With HSE06, we obtain for PbBr₂ in Cmce (remark: doubtful: a label or description may not fit the structure that was computed) a calculated band-gap energy of 3.40 eV. In the lab, PbBr2 (Pnma) shows a band gap of 4.1 eV (8 K, two-photon excitation spectroscopy). With PBE, we obtain for CuMnSb in I4̄m2 ((001) in-plane biaxial strain of +2%, no out-of-plane cell relaxation) a calculated band-gap energy of 0.00 eV. In experiments on unstrained CuMnSb (F-43m), the band gap is 0 eV (a metal, no gap). With PBEsol, we obtain for PtAl3 in P4/mmm a mean density of states in a window of roughly ±0.2 eV centred on EF of 0.323 states/eV per atom. With rev-vdW-DF2, we obtain for CdGe₂I₆ in P3̄m1 (biaxially strained by +1% in the (0001) plane) an orientationally averaged effective hole mass (harmonic average) of 1.170 m_0, a strain energy per atom of 0.986 meV/atom and a mean in-plane stress (negative in compression) of 0.443 GPa.